Computed values

In2Al4AsP5 in Cm by r2SCAN+rVV10 → incompressibility 82 GPa
Rb2PtTe2 in Immm, (110) surface by r2SCAN+rVV10 → surface energy 0.30 J/m²
ScZr3C3 in P2/m by r2SCAN+rVV10, for its lowest face → surface energy 1.89 J/m², WF 3.46 eV
Zr10ON10 in P3 by DFT-r2SCAN → magnetic moment 0.00 μ_B/atom
Zr2TeO6 in P2_1/c by TASK → calculated TASK band gap indirectness (E_dir − Eg) 0.12 eV
OsAlSb in Cmce by r2SCAN+rVV10 → magnetic moment 0.00 μ_B/atom
AlTa3N4 in P63/mmc, (20-21) surface by DFT-PBEsol → surface energy 2.86 J/m²
Rb2NbO3 in C2/m by DFT-r2SCAN → average volume per atom 22.4 A^3/atom
DyFeSi in P4/nmm by DFT-r2SCAN → enthalpy of formation -0.56 eV per atom
Mg5Cr7O16 in C222_1 by DFT-r2SCAN → G-modulus 78 GPa, Young's modulus (Y) 205 GPa
monoclinic vanadium dioxide in P2_1/c, (011) surface plane by DFT-r2SCAN → r2SCAN-calculated adsorption energy E_ads for H2O -0.77 eV
Na8Mg9Al6SiP16 in Cm by DFT-HSE06 → calculated E_gap 2.57 eV
gallium(III) selenide in P3m1 by r2SCAN+rVV10 → average volume per atom 23.4 A^3/atom [experiment: Ga2Se3 (Cc): volume 24.56 Å³/atom (diffraction)]
CaLu2ZrS6 in C2/c by r2SCAN+rVV10 → static dielectric constant for point-charge screening 14.5
Na2CdSnTe4 in I-4 by r2SCAN+rVV10 → magnetic moment 0.00 μ_B/atom
In4Ga3O9(AsO4) in R-3 by r2SCAN+rVV10 → magnetic moment 0.00 μ_B/atom
LiNi2Si4 in R-3m by DFT-r2SCAN → G-modulus 28 GPa, Young's modulus (Y) 74 GPa
Ti5Hg3B4CN in P3m1 by DFT-r2SCAN → enthalpy of formation -0.92 eV per atom
Pb2Te3 in C2/c, hydrogen interstitial defect by r2SCAN+rVV10, against HSE06's band edges → formation energy of H_i⁺ at the VBM 1.04 eV
Hf16O31Te in P1 by DFT-r2SCAN → ρ_calc 10.10 g/cm^3, cohesive energy of the solid 7.60 eV per atom
Cd3Si2Se6 in P-31c, (11-20) surface by r2SCAN+rVV10 → surface energy 0.54 J/m²
HgScIO6 in P312 by r2SCAN+rVV10 → calculated lowest direct bandgap 2.07 eV, calculated band-gap energy (incl. SOC) 1.25 eV
La4Mg7Ge6 in C2/m, (20-1) surface by DFT-r2SCAN → electron work function 2.93 eV
CuGaSi2O6 in C2/c by DFT-r2SCAN → average volume per atom 10.4 A^3/atom